{"formula": "K2NiF4-type strontium orthotitanate", "xc": "r²SCAN", "remark": "doubtful", "average electron effective mass [mₑ]": 0.65}
{"formula": "HfPt8", "sg": "I4/mmm", "xc": "MACE-MPA-0 (machine-learned potential)", "formation enthalpy [eV atom⁻¹]": -0.52}
{"formula": "Ta2Ga", "sg": "I4/mmm", "xc": "SOGGA", "C13 [GPa]": 127.3, "C33 [GPa]": 337.7, "C44 [GPa]": 101.9, "isotropic Poisson ratio (VRH)": 0.308}
{"formula": "CsKZn2Bi2", "sg": "P-3m1", "xc": "GGA-PBEsol", "remark": "without LO-TO splitting", "top zone-centre optical mode [cm^-1]": 165}
{"formula": "HgZnSSe", "sg": "R3m", "case": "(0001)-plane biaxial strain: -1.5%", "xc": "Stillinger-Weber (force field)", "softest optical mode frequency at q = 0 (negative if unstable) [cm^-1]": 74.76}
{"formula": "NaRuBiSbO6", "sg": "R3", "case": "+2.4% biaxial strain in the (0001) plane", "xc": "r²SCAN", "net magnetic moment μ [μB per atom]": 0.10}
{"formula": "Hf2TiSiO8", "sg": "P2/m", "xc": "rev-vdW-DF2", "directionally averaged hole effective mass (harmonic mean) [mₑ]": 1.896}
{"formula": "δ-NbNi3", "xc": "AM05", "formation enthalpy [eV atom⁻¹]": -0.31, "experiment": "formation enthalpy = -130 kJ/mol (give or take 0.049, by calorimetry)"}
{"formula": "Zr3Pt2NiGe3", "sg": "P3m1", "xc": "r²SCAN", "directionally averaged hole effective mass (harmonic mean) [mₑ]": 0.480}
{"formula": "In3GaBSb5", "sg": "R3m", "case": "[0001] axis strained uniaxially by -2%", "xc": "r²SCAN", "cell volume per atom [Å^3/atom]": 30.3}
{"formula": "BaIrPb", "sg": "P4/nmm", "case": "at 6 gigapascals", "xc": "r²SCAN", "electronic DOS in a window of about ±0.2 eV centered on the Fermi energy [states/eV per atom]": 0.683}
{"formula": "MnReB8", "sg": "P2/m", "case": "fixed MnFeB8 cell", "xc": "SCAN+rVV10", "electronic DOS in a window of about ±0.2 eV centered on the Fermi energy [states/eV per atom]": 0.170, "spin polarization near E_F [%]": -21.19, "maximum local spin moment [μ_B]": 0.620}
{"formula": "Cs2NaZnF6", "sg": "Fm-3m", "case": "(111)-plane biaxial strain: -0.5%", "xc": "r2SCAN+SOC", "cell volume per atom [Å^3/atom]": 16.4}
{"formula": "CaNi2AlIn", "sg": "I-4m2", "xc": "LAK", "computed electronic band gap [eV]": 0.00}
{"formula": "MnFeCo2Ni4", "sg": "Pmm2", "case": "(001)-plane biaxial strain: -3%", "xc": "MEAM (force field)", "strain energy [meV atom⁻¹]": 17.98, "average of the two in-plane principal stresses (tension taken as positive) [GPa]": -8.931}
{"formula": "Ta3W2Mo", "sg": "Cmmm", "xc": "PET-OMat-S (machine-learned potential)", "formation enthalpy [eV atom⁻¹]": -0.12}
{"formula": "Zr4PdPtNi2Si4", "sg": "Pm", "xc": "TPSS", "average electron effective mass [mₑ]": 0.83}
{"formula": "Mg2Mn2S3Se", "sg": "Cm", "case": "[001] axis strained uniaxially by +1%", "xc": "HSE", "maximum local spin moment [μ_B]": 4.474, "strain energy [meV atom⁻¹]": 0.474, "uniaxial stress σ (positive in tension) [GPa]": 0.668}
{"formula": "Si2H2Cl4", "sg": "P21/c", "case": "+1.5% uniaxial strain along [001], other dimensions held", "xc": "HSE", "computed lowest direct band-gap energy E_dir [eV]": 5.808}
{"formula": "Hf3GaC", "sg": "Cmcm", "xc": "r²SCAN", "cell volume per atom [Å^3/atom]": 16.9}
{"formula": "InAl3N3Sb", "sg": "P3m1", "xc": "HSE", "computed electronic band gap [eV]": 0.00}
{"formula": "WAl2", "sg": "P6422", "case": "at 6 gigapascals", "xc": "GGA-PBEsol", "electronic DOS in a window of about ±0.2 eV centered on the Fermi energy [states/eV per atom]": 0.713}
{"formula": "LiMgPtAs", "sg": "F-43m", "xc": "MACE-MPA-0 (machine-learned potential)", "remark": "without LO-TO splitting", "top zone-centre optical mode [cm^-1]": 292}
{"formula": "MgZnO2", "sg": "Pm", "xc": "GGA-PBEsol", "formation enthalpy [eV atom⁻¹]": -2.10}